Simulation summary

With PET-OMat-S (machine-learned potential), we obtain for BaFe2S4 (P6322) (+1% uniaxial strain along [11-20]) a volume of 24 Å³/atom.
Calculations on cubic KBH4 (F-43m) with r2SCAN yield a volume of 12 Å³/atom. Experimentally, KBH4 (P42/nmc) has a volume of 12.01 Å³/atom (diffraction).
Calculations on SnIn₃Au₂ (R3m, No. 160) with PET-OMAD-S (machine-learned potential) yield a volume of 24 Å³/atom.
With LDA, we obtain for In₂HgTe₄ (Ama2, No. 40) a volume of 34 Å³/atom. Experimentally, In2HgTe4 (I-4) has a volume of 33.81 Å³/atom (diffraction).
With r²SCAN+rVV10, we obtain for hexagonal boron nitride (+1% uniaxial strain along [0001]) a volume of 9 Å³/atom. In the lab, unstrained BN (P63/mmc) shows a volume of 9.04 Å³/atom (diffraction).
With PBEsol, we obtain for VHfO₄ (Pmn2₁, No. 31) a volume of 13 Å³/atom.
With Stillinger-Weber (force field), we obtain for ordered Cd₀.₅Hg₀.₅Se₀.₅Te₀.₅ (R3m, No. 160) (+0.5% uniaxial strain along [0001]) a volume of 31 Å³/atom.
Calculations on ordered Zr₀.₂₅Ti₀.₇₅O₂ (P4̄m2, No. 115) with GFN1-xTB (tight binding) yield a volume of 11 Å³/atom.
With PET-OMat-S (machine-learned potential), we obtain for MgCdNF (P3m1) (-1.5% biaxial strain in the (0001) plane) a volume of 16 Å³/atom.
With PBE, we obtain for SbFeO₃ (R3m, No. 160) (+0.75% uniaxial strain along [0001]) a volume of 14 Å³/atom.
With r²SCAN+D3(BJ), we obtain for beta-GaSe (P63/mmc) a volume of 25 Å³/atom. Measurements on it find a volume of 24.13 Å³/atom (diffraction).
With SevenNet-l3i5 (machine-learned potential), we obtain for TlPbBr3 (Pm-3m) a volume of 42 Å³/atom.
Calculations on Ti₃TaSi₄ (Pmmm, No. 47) (-1.2% biaxial strain in the (100) plane) with LDA yield a volume of 14 Å³/atom.
With PET-OMat-S (machine-learned potential), we obtain for ZrCu (P4/nmm) a volume of 17 Å³/atom.
Calculations on PbInPtCu (F4̄3m, No. 216) with PET-OMat-S (machine-learned potential) yield a volume of 20 Å³/atom.
With LDA, we obtain for GaScBa₂O₄F₂ (I4/mmm, No. 139) (+1% biaxial strain in the (110) plane) a volume of 13 Å³/atom.